First-principles data

- Li7NbO6 in P1: r²SCAN+rVV10 hole self-trapping energy 1.098 eV, position of the hole polaron level relative to the valence band edge 2.56 eV
- Fe2Si3 in P-3m1: r2SCAN meta-GGA shear modulus G 118 GPa, Young's modulus 302 GPa
- hexagonal WC: r2SCAN meta-GGA density ρ 15.62 g cm⁻³, formation energy with respect to competing phases -172 meV per atom, cohesive energy Ec 7.97 eV/atom, N(EF) 0.14 per eV per atom; vs expt.: density 15.7 g/cm³ (simple hexagonal), cohesive energy 8.31 eV per atom (hexagonal, atomization energy from thermochemical data at 298 K)
- Sr16CuCo7Te8O48 in P-1: r²SCAN+U shear modulus G 48 GPa, Young's modulus 130 GPa
- Hf3Cu2Ga3 in Cmcm: r2SCAN meta-GGA density ρ 10.94 g cm⁻³, formation energy with respect to competing phases 29 meV per atom, cohesive energy Ec 4.90 eV/atom, N(EF) 0.41 per eV per atom
- tau-MnAl in P4/mmm: r2SCAN meta-GGA shear modulus G 83 GPa, Young's modulus 193 GPa
- Zr7TiMo16O64 in C2/m: rev-vdW-DF2 cell volume per atom 16 Å³ per atom
- defect chalcopyrite CdIn2Te4 in I-4: r²SCAN+rVV10 shear modulus G 15 GPa, Young's modulus 38 GPa
- Hf3Os3GeSb2 in P-62m, (20-21) face: r2SCAN meta-GGA surface energy 1.3 J/m2
- Cu2ZnSnTe2Se2 in C2, (13-1) face: r²SCAN+rVV10 surface energy 0.5 J/m2
- Mg6PdIn3 in P4/mmm: r2SCAN meta-GGA E_form -0.2 eV/atom
- LiNi3Ga4 in R-3m, (01-18) face, no spin: r2SCAN meta-GGA E_vac − EF 4.0 eV
- Zn4V2O9 in P2_1, Sn replacing vanadium (Sn_V): the study of a defect (r²SCAN, along one configuration coordinate) full width at half maximum of the defect emission at 300 K 0.51 eV, Huang-Rhys factor of the defect 10.4
- Cu2HgGeSe3S in Cm: HSE06 hybrid DFT computed minimum direct band gap 0.62 eV
- TaV5C6 in C2/m: r2SCAN meta-GGA E_form -0.5 eV/atom
- Y27CN26 in Fm-3m: r²SCANh (remark: the magnetic order is undecided) maximum magnetic moment on an individual atom 0.31 Bohr magnetons, saturation magnetization 0.01 T
- Lu3Ir in Pnma: r²SCAN+rVV10 bulk modulus B0 78 GPa
- KCuZrSe3 in Cmcm, temperature: 300: r2SCAN meta-GGA c-axis lattice thermal conductivity at 300 K from the Boltzmann transport equation with r2SCAN 2.01 W m-1 K-1
- AlSb in F-43m: r2SCAN meta-GGA bulk modulus B0 56 GPa; vs expt.: bulk modulus 58 GPa (zincblende)
- BaAl(BO3)F2 in P6_3/m: HSE06 hybrid DFT computed minimum direct band gap 8.52 eV, computed electronic band gap Eg with SOC included 8.30 eV; vs expt.: BaAl(BO3)F2 (P-62c): optical gap 7.52 eV (UV absorption edge)
- In2Ti2O7 in C2/m, (111) face: r2SCAN meta-GGA surface energy 1.1 J/m2
- La3PtI3 in I4_132, (211) face: r²SCAN+rVV10 E_vac − EF 3.0 eV
- Y4ThN5 in I4/m: r2SCAN meta-GGA bulk modulus B0 172 GPa
- HAsO2 in Pna2_1: HSE06 hybrid DFT cell volume per atom 17 Å³ per atom